DFT results

formula	symmetry	case	method	remark	result	measured
GaAlZn4O7	#194	-	DFT-HSE06	-	computed bandgap 3.04 eV	-
Ni4ZrS4	#121	-	DFT-PBEsol	-	electronic density of states near the Fermi level (within about 0.2 eV) 0.826 states/eV per atom; G_Hill 25.13 GPa; Hill Young's modulus EH 70.31 GPa; elastic constant C11 153.7 GPa; elastic constant C12 87.09 GPa; elastic constant C13 103.2 GPa	-
Ni3PtSe6	#146	-	DFT-PBEsol	-	electronic density of states near the Fermi level (within about 0.2 eV) 0.536 states/eV per atom	-
CoSi4O10	#130	-	r2SCAN+rVV10	-	atomic volume 12.8 A^3/atom	-
HfZr2S2Se4	#156	-	vdW-DF-cx	-	computed smallest valence-to-conduction band gap at the same k-point 0.974 eV	-
Cd5ZnSe5Te	P3	-	Stillinger-Weber (force field)	-	elastic constant C44 26.98 GPa; Poisson's ratio (Voigt–Reuss–Hill average) 0.272; longitudinal sound velocity vl (polycrystalline) 4.034 km s⁻¹; polycrystalline shear wave velocity 2.257 km s⁻¹; Debye temperature derived from elastic moduli 247.1 K	-
CrNbF6	#123	-	vdW-DF-cx	-	computed bandgap 0.00 eV	-
Zr2PtNiSi2	R3m	-	B3LYP	-	computed smallest valence-to-conduction band gap at the same k-point 2.201 eV	-
NiW7	#229	-	WC	-	computed bandgap 0.00 eV	-
Zn5Ag	#123	-	DFT-PBEsol	without LO-TO splitting	highest optical phonon frequency at Γ 184 cm⁻¹	-
Ba5Se4Te	#87	-	revPBE0	-	computed bandgap 3.45 eV	-
GaCsTe2	#40	-	DFT-PBEsol	-	atomic volume 44.6 A^3/atom	GaCsTe2 (C2/c): volume = 38.40 Å³/atom (diffraction)
InSbSe2	#160	-	optB88-vdW	doubtful: it includes the strain energy of another functional's geometry	formation energy per atom -0.31 eV/atom	-
LuLaP2	#74	-	DFT-PBEsol	-	relative energy E_rel (reference: R-3m ordering) 36.83 meV atom⁻¹	-
YAgPo2	#123	-	DFT-PBEsol	-	electronic density of states near the Fermi level (within about 0.4 eV) 0.324 states/eV per atom; relative energy E_rel (reference: R-3m ordering) 45.48 meV atom⁻¹	-
Ti3Ta2N4	C2/m	at 4 GPa	BLYP	-	electronic density of states near the Fermi level (within about 0.2 eV) 0.543 states/eV per atom	-